DFT results

crystal; space group; system; observed; method; remark; result
VMnO2F2; Ama2, No. 40; -; -; PBE+U; -; net magnetization 1.0 μ_B/atom
SnSiO4; P-3m1, No. 164; -; -; MACE-MPA-0 (machine-learned potential); without LO-TO splitting; highest-frequency Γ mode without LO–TO splitting 1087 cm^-1
TiZrPb2O6; I4/m, No. 87; -; -; WC; doubtful; me* 0.82 m_e
InGaP2; P3m1; -0.75% biaxial strain in the (10-10) plane; -; DFT-PBE; -; "unit cell dimension c 19.77 Å; ρ 4.377 g/cm³; average nearest-neighbor distance ⟨dNN⟩ 2.431 Å; shortest In–neighbor distance in the first coordination shell 2.516 Å; longest In bond length in the first coordination shell 2.561 Å; out-of-plane strain ε⊥ for the (10-10) orientation 0.495 %"
CoRu; P-3m1, No. 164; -; -; DFT-PBE; -; volume per atom 12 Å³ per atom
GaInSe2; P-3m1, No. 164; -; -; PET-OMat-S+D3(BJ) (machine-learned potential); -; stiffness matrix element C44 8.75 GPa
In2TeSe; Cm; +3.38% shear strain between [001] and [010]; -; PBE0@PBE; -; calculated smallest direct gap 1.437 eV
VTaO5; Cm, No. 8; -; VTaO5 (Pnma): volume = 16.19 Å³/atom (diffraction); PET-OMAD-S (machine-learned potential); -; volume per atom 13 Å³ per atom
GaVC2; P63mc; -; -; PET-OMat-S (machine-learned potential); -; lowest zone-center optical phonon frequency (negative if imaginary) 69.81 cm^-1
rhombohedral BaTiO3; R3m; +1.6% biaxial strain in the (0001) plane; unstrained BaTiO3 (R3m): volume = 12.83 Å³/atom (diffraction); DFT-PBE; -; volume per atom 14 Å³ per atom
ZrHfO4; P-4m2, No. 115; (001) in-plane biaxial strain of -0.8%; -; DFT-PBEsol; -; volume per atom 11 Å³ per atom
Al2Ga3InN6; P3m1, No. 156; (0001) in-plane biaxial strain of +2.25%; -; PET-OMAD-S (machine-learned potential); -; volume per atom 12 Å³ per atom
RhNiCl6; C2, No. 5; -; -; PBE+D3(BJ); -; net magnetization 0.1 μ_B/atom
Al2CS; R3m, No. 160; (0001) in-plane biaxial strain of -3.6%; -; DFT-PBE; -; "lowest zone-center optical phonon frequency (negative if imaginary) 139.3 cm^-1; direction-averaged optical dielectric constant 7.027"
ZnCdAsI; R3m, No. 160; (0001) in-plane biaxial strain of -1%; -; DFT-PBEsol; -; "lattice parameter a 4.385 Å; unit cell dimension c 21.54 Å; ρ 5.271 g/cm³; average nearest-neighbor distance ⟨dNN⟩ 2.515 Å; shortest I–neighbor distance in the first coordination shell 2.849 Å; longest I bond length in the first coordination shell 2.849 Å"
GeSc2Se2Te2; Imm2, No. 44; -; -; DFT-PBE; -; volume per atom 27 Å³ per atom
Hf3TiSe4Te4; -; sheet; -; PBEsol+SOC; doubtful; work function φ 4.9 eV
CuCoSi4; R-3m, No. 166; -; -; DFT-PBE; -; density of states within about 0.2 eV of the Fermi energy 0.288 states/eV per atom
Sn2NiPtHf2; R3m, No. 160; -; -; DFT-PBE; -; calculated Eg 0.6 eV
GaBiTe3; -; 2D sheet; -; DFT (LDA); doubtful: the gap is so narrow that the bands may be crossed or inverted; calculated smallest direct gap 0.582 eV
GaInSbAs; P3m1, No. 156; -; -; DFT-PBE; -; density of states within about 0.2 eV of the Fermi energy 0.107 states/eV per atom
cubic ZrBaO3; Pm-3m, No. 221; Amm2 starting geometry; band gap = 4.8 eV (cubic perovskite, powder, UV-visible spectroscopy); DFT-r2SCAN; -; calculated Eg 3.7 eV
CrVP2; Imm2; -; -; MACE-MPA-0 (machine-learned potential); -; lowest zone-center optical phonon frequency (negative if imaginary) 170.7 cm^-1
Ca3ZnO4; Pmm2; -; -; SevenNet-l3i5 (machine-learned potential); -; volume per atom 15 Å³ per atom